ordered Cd₀.₂Zn₀.₈O in Imm2, no. 44 by PBE => calculated band gap 0.5 eV
SnSi₂Ge₃ in P3m1, no. 156 by PBEsol => lattice constant a 4.049 Å, lattice constant c 9.956 Å, density 4.615 g/cm³, mean distance to the nearest neighbour 2.431 Å, shortest distance from Ge to its first shell of neighbours 2.383 Å, longest distance from Ge to its first shell of neighbours 2.640 Å
Tl in P6₃/mmc, no. 194 by r2SCAN => volume 30 Å³ per atom [measured: volume = 28.57 Å³/atom (297 K, diffraction)]
Ni₅Pd₃CoFe₃ in Pmm2, no. 25 by EAM (force field) => volume 12 Å³ per atom
Cu3AsS3 in R3c by PET-MAD-S 1.6 (machine-learned potential) => shear modulus (Hill average) 19.97 GPa, Young's modulus (Hill average) 52.40 GPa, elastic constant C11 85.04 GPa, elastic constant C12 36.34 GPa, elastic constant C13 33.49 GPa, elastic constant C33 53.73 GPa
LaB₆ in Pm3̄m, no. 221, constrained to the CaB₆ lattice by PBEsol => Poisson's ratio (Hill average) 0.203, longitudinal speed of sound in a polycrystal 8.685 km/s, transverse speed of sound in a polycrystal 5.301 km/s, elastic Debye temperature 807.5 K [measured: unstrained LaB6 (Pm-3m): Poisson's ratio = 0.2, Debye temperature = 885 K]
BaPbTi2O6 in Pmm2, +2% uniaxial strain along [001], other dimensions held by PBEsol (remark: doubtful) => hole mass (harmonic mean over directions) 0.903 m_e
HfNbCN in P4/mmm, on the lattice of TiNbCN by PET-OMAD-S (machine-learned potential) => shear modulus (Hill average) 196.2 GPa, Young's modulus (Hill average) 505.9 GPa, elastic constant C11 657.5 GPa, elastic constant C12 396.1 GPa, elastic constant C13 149.1 GPa, elastic constant C33 893.2 GPa
CsH₂PO₄ in P2₁, no. 4, under biaxial strain of -2.4% in the (001) plane by PBEsol => volume 14 Å³ per atom [measured: unstrained CsH2PO4 (P21): volume = 14.64 Å³/atom (diffraction)]
Nb in Im3̄m, no. 229 by PBE => bulk modulus 169 GPa [measured: bulk modulus = 170.2 GPa (300 K)]
Zn₂Cd₂Se₃Te in Pmm2, no. 25 by PBE => longest distance from Te to its first shell of neighbours 2.815 Å
ordered Hf₀.₂₅Zr₀.₇₅O₂ in Pmm2, no. 25, -2.4% [010] uniaxial strain, lateral dimensions fixed by RPBE => calculated smallest direct gap 4.251 eV